DFT results

Formula & Space group & Theory & Average volume per atom [Å3/atom] & observed \\
\hline
SnTiHf$_{2}$S$_{8}$ & Cm, no. 8 & PBE+D3(BJ) & 21.1 & - \\
Tl3TaSe4 & I-43m & GGA-PBE & 32.8 & - \\
defect chalcopyrite CdGa2Se4 & I-4 & GGA-PBE & 27.0 & volume = 25.28 Å³/atom (diffraction) \\
VGe2Sb & R3m & PET-OMat-S (machine-learned potential) & 20.1 & - \\